{"compound": "tetragonal intermetallic GdCo4Sn6", "space_group": "No. 121", "system": "(001) facet", "method": "r2SCAN", "remark": "on (001), O next to Gd and Sn, H to Co and Gd", "E_FS(H2O dissociation, adjacent fragments, r²SCAN) [eV]": -1.31}
{"compound": "monoclinic intermetallic Mn8CoNi9Al18", "space_group": "No. 12", "method": "r2SCAN", "net magnetic moment μ [μ_B/atom]": 0.60}
{"compound": "trigonal Hf2Sn2C (hafnium tin carbide)", "space_group": "No. 164", "method": "r2SCAN", "density [g/cm3]": 9.76, "decomposition energy ΔE_d (compound minus competing phases) [meV/atom]": 204, "cohesive energy per atom [eV atom⁻¹]": 5.83, "electronic density of states at the Fermi level N(E_F) [per eV per atom]": 0.74}
{"compound": "rhombohedral Zn2TeSe", "space_group": "No. 160", "system": "(11-20) facet", "method": "r2SCAN", "surface energy per unit area [J m-2]": 0.30}
{"compound": "bismuth iridate pyrochlore", "system": "face: (1 1 1), rich: O", "method": "r2SCAN", "minimum surface energy among (111) terminations at the O-rich end of the chemical potential range [J m-2]": 0.77, "(111) work function (most stable termination, O-rich limit) [eV]": 5.72}
{"compound": "tetragonal intermetallic GdNi9In2", "space_group": "No. 127", "method": "r2SCAN", "K_0 [GPa]": 155}
{"compound": "monoclinic intermetallic ScMg11Cd", "space_group": "No. 12", "method": "r2SCAN", "cell volume per atom [A^3/atom]": 22.7}
{"compound": "triclinic WBi7As8S24", "space_group": "No. 1", "method": "HSE06", "computed E_g [eV]": 1.25}
{"compound": "NiPt8", "space_group": "I4/mmm", "method": "r2SCAN", "degree of elongation of the equilibrium particle shape": 1.03, "equilibrium morphology flatness": 1, "area fraction of the dominant facet family in the Wulff shape [%]": 45, "average surface energy γ_avg of the Wulff particle [J m-2]": 1.821, "energy of formation of a 5 nm nanocrystal [eV atom⁻¹]": 0.167, "equilibrium crystal shape (ECS) sphericity Ψ": 0.95}
{"compound": "tetragonal KPd6Se2 (potassium palladium selenide)", "space_group": "No. 123", "system": "(001) facet", "method": "r2SCAN", "work function [eV]": 1.63}
{"compound": "orthorhombic yttrium molybdate", "space_group": "No. 60", "system": "substitutional calcium on the yttrium site (Ca_Y)", "method": "the study of a defect (r²SCAN, against HSE06's band edges, with one trapped carrier's self-interaction removed)", "defect formation energy for a midgap Fermi level, minimized over the allowed atomic chemical potentials [eV]": 1.35}
{"compound": "triclinic Li12Fe3GeH4P8O32", "space_group": "No. 2", "method": "r²SCAN+U", "ΔH_f [eV atom⁻¹]": -2.29}
{"compound": "tetragonal HZO", "space_group": "No. 115", "method": "r2SCAN", "density [g/cm3]": 8.25, "decomposition energy ΔE_d (compound minus competing phases) [meV/atom]": 38, "cohesive energy per atom [eV atom⁻¹]": 7.64}
{"compound": "orthorhombic BaGd2O4 (barium gadolinium oxide)", "space_group": "No. 62", "method": "HSE06", "ΔH_f [eV atom⁻¹]": -3.29}
{"compound": "P-gold monobromide", "method": "r2SCAN", "ion-clamped dielectric constant (r²SCAN)": 5.76}
{"compound": "tetragonal Mg7NiO8 (magnesium nickel oxide)", "space_group": "No. 123", "method": "r²SCAN+U", "cell volume per atom [A^3/atom]": 9.3}
{"compound": "eulytine (bismuth orthosilicate)", "observed": "optical gap = 4.35 eV (single crystal, transmission cut-off wavelength)", "method": "G0W0 with spin-orbit coupling", "computed E_g [eV]": 5.55}
{"compound": "K3Sc(PO4)2", "space_group": "P-3m1", "method": "DD-r²SCANH", "DD-r²SCANH E_g(min. direct) − E_g(fundamental) [eV]": 0.10}
{"compound": "orthorhombic intermetallic Y2Ir2Ga", "space_group": "No. 71", "system": "(112) facet", "method": "r2SCAN", "work function [eV]": 3.52}
{"compound": "hexagonal La4Pt3Te (lanthanum platinum telluride)", "space_group": "No. 194", "system": "(11-28) facet", "method": "r²SCAN+rVV10", "surface energy per unit area [J m-2]": 1.16}
{"compound": "La5Al9", "space_group": "R-3m", "system": "(01-18) surface", "method": "r2SCAN", "work function [eV]": 2.88}
{"compound": "MnFe2Sn3", "space_group": "Cmmm", "system": "(001) surface", "method": "the study of adsorption in BEEF-vdW (on RPBE's structures)", "BEEF-vdW ensemble standard deviation of the COOH adsorption energy [eV]": 0.20, "σ_BEEF-vdW(ΔE_ads(COOH) − ΔE_ads(HCOO)) [eV]": 0.25, "BEEF-vdW ensemble standard deviation of the HCOO adsorption energy [eV]": 0.28}
{"compound": "orthorhombic sodium tetrachlorogallate", "space_group": "No. 19", "system": "(011) facet", "method": "r²SCAN+rVV10", "surface energy per unit area [J m-2]": 0.18}
{"compound": "LaInS3", "space_group": "Pnma", "method": "r2SCAN", "G-modulus [GPa]": 39, "elastic modulus [GPa]": 101}